Within r²SCAN+rVV10, trigonal GeBiGa₃Te₇ (P3m1) (biaxial ε∥ = +0.75%, (0001) plane) is found to have a lattice constant a of 4.130 Å, a lattice constant c of 23.45 Å, a density of 6.634 g/cm³, a mean distance to the nearest neighbour of 2.847 Å, a shortest distance from Ga to its first shell of neighbours of 2.726 Å and a longest distance from Ga to its first shell of neighbours of 3.064 Å.

Within PBE, K2OsCl5Br (I4mm) is found to have a lattice constant a of 7.103 Å, a lattice constant c of 10.16 Å, a density of 3.405 g/cm³, a mean distance to the nearest neighbour of 2.634 Å, a shortest distance from Cl to its first shell of neighbours of 2.348 Å and a longest distance from Cl to its first shell of neighbours of 2.362 Å.

monoclinic Si₂COS (Cc) (ε_[010] = -0.8%, uniaxial) was studied in PBEsol, where its lattice constant a equals 9.334 Å, its lattice constant b equals 6.126 Å, its lattice constant c equals 5.452 Å, its density equals 2.480 g/cm³, its mean distance to the nearest neighbour equals 1.784 Å and its shortest distance from O to its first shell of neighbours equals 1.640 Å.

Within PBEsol, rhombohedral K₄AlTaCl₁₂ (R3̄m) is found to have a lattice constant a of 6.905 Å, a lattice constant c of 34.55 Å, a density of 2.758 g/cm³, a mean distance to the nearest neighbour of 2.511 Å, a shortest distance from K to its first shell of neighbours of 3.056 Å and a longest distance from K to its first shell of neighbours of 3.474 Å.

hexagonal AlTaS₄ (P6̄m2) was studied in PBE+D3(BJ), where its lattice constant a equals 3.365 Å, its lattice constant c equals 21.79 Å, its density equals 5.224 g/cm³ and its mean distance to the nearest neighbour equals 2.434 Å.

Within r²SCAN, phoenicochroite (CrPb₂O₅) (ε_[100] = -0.8%, uniaxial) is found to have a lattice constant a of 13.88 Å, a lattice constant b of 5.722 Å, a lattice constant c of 7.157 Å, a density of 7.003 g/cm³, a mean distance to the nearest neighbour of 1.891 Å and a shortest distance from Cr to its first shell of neighbours of 1.641 Å. When CrPb2O5 (C2/m) is measured, a = 14.001, b = 5.675, c = 7.137 Å (on the paper's own axes). When unstrained CrPb2O5 (phoenicochroite, C2/m) is measured, the density is 7.01 g/cm³.

tetragonal Li₅Cl₄Br (I4/mmm) was studied in PBEsol, where its lattice constant a equals 3.642 Å, its lattice constant c equals 25.66 Å, its density equals 2.503 g/cm³, its mean distance to the nearest neighbour equals 2.505 Å, its shortest distance from Li to its first shell of neighbours equals 2.472 Å and its longest distance from Li to its first shell of neighbours equals 2.694 Å.

Within r²SCAN+D3(BJ), monoclinic As₄S₃Te₃ (C2/m) (3 GPa) is found to have a lattice constant a of 19.04 Å, a lattice constant b of 3.792 Å, a lattice constant c of 6.414 Å, a density of 5.606 g/cm³, a mean distance to the nearest neighbour of 2.553 Å and a mean distance from the As site to its 6 nearest neighbours of 2.720 Å.